Computed values

[DFT-PBEsol] orthorhombic VBiTe (#31) (remark: not the ground state; without LO-TO splitting): maximum zone-center phonon frequency (no LO-TO splitting) = 266 cm⁻¹
[DFT-r2SCAN] SrCaNCl (R3m): average high-frequency dielectric constant = 4.313, directionally averaged long-wavelength refractive index = 2.077
[WC] cubic Sr₂ScRuO₆ (#225), with the lattice vectors of Ba₂ScRuO₆: DOS near EF (about ±0.2 eV) = 0.290 states/eV per atom, spin polarization P close to the Fermi level = 28.78 %, highest spin magnetic moment among all atomic sites = 1.612 μB; vs measured: unstrained Sr2ScRuO6 (P21/c): ordered moment 1.97 μB (for Ru, 3 K, neutron powder diffraction)
[DFT-r2SCAN] monoclinic Ni₁₀SnSb (#12): ρ_calc = 9.690 g cm⁻³, average nearest-neighbor distance ⟨dNN⟩ = 2.487 Å, unit cell dimension a = 7.356 Å, cell length b = 7.291 Å, cell parameter along the c axis = 5.597 Å, cell angle beta (conventional cell) = 109.2 degrees
[MS2] orthorhombic InGa₂P₂Sb (#44), under uniaxial strain of -1.5% in the [010] direction: cell volume per atom = 24.2 A^3/atom
[DFT-PBEsol] TiMo (Imma): DOS near EF (about ±0.2 eV) = 1.226 states/eV per atom, mean Fermi speed = 3.322 10⁵ m/s, free-carrier plasma energy averaged over all directions = 5.437 eV, ⟨ρλ⟩ (orientational average) = 6.911 10⁻¹⁶ Ω m²
[DFT (LDA)] trigonal SrPbCu₂P₂ (#164): calculated energy gap = 0.00 eV
[DFT-HSE06] Ag4LaY (F-43m): cell volume per atom = 22.9 A^3/atom
[vdW-DF] tetragonal Zn₂SiO₄ (#121): mh* (harmonic average over directions) = 1.880 m₀, Hill shear modulus = 34.79 GPa, Young's modulus (Voigt–Reuss–Hill average) = 93.07 GPa, C11 = 138.3 GPa, C12 = 85.62 GPa
[DFT-HSE06] ZnTe (F-43m): cell volume per atom = 29.0 A^3/atom; vs measured: volume 28.22 Å³/atom (diffraction)
[DFT-PBEsol] Ta3Co2Rh3 (Cmmm): speed of sound (longitudinal, polycrystalline) = 5.149 km/s, aggregate shear-wave velocity VS = 2.542 km/s, Debye temperature derived from elastic moduli = 351.3 K
[DFT-r2SCAN] trigonal TiMo₃Si₂C₆ (#156) (remark: without LO-TO splitting): maximum zone-center phonon frequency (no LO-TO splitting) = 766 cm⁻¹
[HSE03] MnFe2Co3 (P4/mmm) (remark: without LO-TO splitting): maximum zone-center phonon frequency (no LO-TO splitting) = 306 cm⁻¹
[r2SCAN0] monoclinic CaMnSe₂O₈ (#12): total magnetic moment per atom = 0.42 μB/atom
[DFT-HSE06] trigonal Pb₅HgS₆ (#164): conduction-band effective mass = 0.19 m₀
[rMS-RPBEl] tetragonal HfZrZnIn (#139), external pressure of 15 GPa: cell volume per atom = 17.6 A^3/atom
[HISS] Cr3Mo2WB6 (C2), on the lattice of Ta3Mo2WB6: DOS near EF (about ±0.4 eV) = 0.379 states/eV per atom
[CHGNet 0.3.0 (machine-learned potential)] rhombohedral AlBP₂ (#160), sheared by +1.2% between the [11̄00] and [0001] axes: strain energy Es = 0.215 meV atom⁻¹, shear stress σs = 0.291 GPa
[DFT-PBEsol] RuAg (P3m1): ⟨ρλ⟩ (orientational average) = 8.140 10⁻¹⁶ Ω m², resistivity–mean free path product in the basal plane = 6.321 10⁻¹⁶ Ω m², bulk resistivity × MFP, c direction = 19.17 10⁻¹⁶ Ω m²
[DFT-r2SCAN] LuHfPd2 (Pm): calculated energy gap = 0.00 eV
[LMBJ] tetragonal Rb₄TlF₅ (#79) (remark: doubtful): mh* (harmonic average over directions) = 2.215 m₀
[MACE-MPA-0 (machine-learned potential)] rhombohedral LiZnH₃ (#167): Hill shear modulus = 19.47 GPa, Young's modulus (Voigt–Reuss–Hill average) = 48.10 GPa, ω_max(Γ) of the simulation cell = 1573 cm⁻¹, Poisson's ratio from the Hill-averaged bulk and shear moduli = 0.235, speed of sound (longitudinal, polycrystalline) = 4.663 km/s, aggregate shear-wave velocity VS = 2.743 km/s
[HISS] tetragonal YCoIrGe₂ (#119): cell volume per atom = 16.4 A^3/atom
[DFT-r2SCAN] tetragonal Mg₂AgGaTe₄ (#121): mh* (harmonic average over directions) = 0.394 m₀
[DFT-PBEsol] K2Ti2O5 (C2/m): cell volume per atom = 15.4 A^3/atom
[SevenNet-0+D3(BJ) (machine-learned potential)] orthorhombic La₂TeSeCl₂ (#25) (remark: doubtful: the cell and its end members may not have kept one structure): ΔH_mix relative to LaSeCl (Pmmn) and LaTeCl (Pmmn) = 39.41 meV atom⁻¹
[DFT-PBEsol] CsIBr6 (R-3m) (remark: doubtful): conduction-band effective mass = 0.30 m₀
[AM05+U] tetragonal HgCdC₄N₄S₄ (#82), with the lattice vectors of HgZnC₄N₄S₄: calculated energy gap = 2.62 eV; vs measured: unstrained HgCdC4N4S4 (I-4): band gap 3.27 eV
[DFT-HSE06] tetragonal Sb₄GaNAs₄ (#82): cell volume per atom = 24.3 A^3/atom
[MACE-MPA-0 (machine-learned potential)] orthorhombic HfNbN (#31): B0 = 218 GPa
[DFT-r2SCAN] orthorhombic Nb₃CuAu₂Zn₆ (#65), under uniaxial strain of -3.6% in the [010] direction: frequency of the lowest Γ-point optical mode (negative values denote imaginary frequencies) = 43.04 cm⁻¹
[DFT (LDA)] orthorhombic CaZn₃S₄ (#38) (remark: doubtful: it includes the strain energy of another functional's geometry): E_form = -1.06 eV atom⁻¹